DFT (PBE) predicts that K2NaCl3 (No. 164) ((0001)-plane biaxial strain: +1.5%) has a calculated min. direct gap of 4.902 eV.
SCAN gives tetragonal lead titanate ((001)-plane biaxial strain: -0.5%) a mean biaxial stress (tension positive) of -0.507 GPa.
DFT (PBEsol) predicts that As (Pm-3m) has a V/N of 19.5 Å³ per atom. When As (R-3m) is measured, the volume is 21.52 Å³/atom (299 K, diffraction).
DFT (PBEsol) predicts that yttrium tantalate (No. 119) (remark: doubtful) has an electron effective mass m* of 0.48 m0.
DFT (PBE) gives ScBi2FeO6 (No. 146) a lattice constant a of 5.712 Å, a unit cell dimension c of 14.41 Å, a density ρ of 7.519 g/cm³ and an average nearest-neighbor distance ⟨dNN⟩ of 2.071 Å.
HSE06@PBE gives Cs2HgCl4 (P21) (-1.6% biaxial strain in the (010) plane) a calculated min. direct gap of 4.423 eV.
PET-OMat-S (machine-learned potential) gives PtCo3V2Si2 (No. 6) a formation energy per atom of -0.30 eV atom⁻¹.
DFT (PBE) predicts that bromellite (beryllium oxide) (uniaxial strain ε = +2% along [11-20]) has a calculated min. direct gap of 7.312 eV. In the lab, unstrained BeO (wurtzite, P63mc) shows a band gap of 10.59 eV.
DFT (PBEsol) gives Na2Be3S4 (No. 187) (under biaxial strain of +2.4% in the (0001) plane, other dimensions fixed) (remark: doubtful) a mh* (harmonic average over directions) of 0.781 m0.
DFT (PBE) predicts that La16Mn2Al11 (P-62m) has a formation energy per atom of -0.27 eV atom⁻¹.
DFT (LDA) predicts that Al3P2As (No. 8) has a mh* (harmonic average over directions) of 0.412 m0.
DFT (PBEsol) predicts that Ti6CN5 (No. 12) ((100)-plane biaxial strain: +1.5%) has an electronic density of states near the Fermi level (within about 0.4 eV) of 0.372 states/eV per atom.
hybrid DFT (HSE06) predicts that hexagonal cadmium telluride (No. 186) has a calculated electronic band gap of 1.62 eV. Experiment gives CdTe (P63mc) a band gap of 1.47 eV (film, UV-Vis absorption).
DFT (r2SCAN) predicts that In8TeSSe6 (No. 8) ((100)-plane biaxial strain: -0.8%) has an electron effective mass m* of 0.13 m0.
optB88-vdW predicts that CoCu (P3m1) has a V/N of 11.3 Å³ per atom.
DFT (r2SCAN) predicts that cubic perovskite cesium calcium bromide (No. 221) (at 1.5 gigapascals) has a V/N of 35.2 Å³ per atom.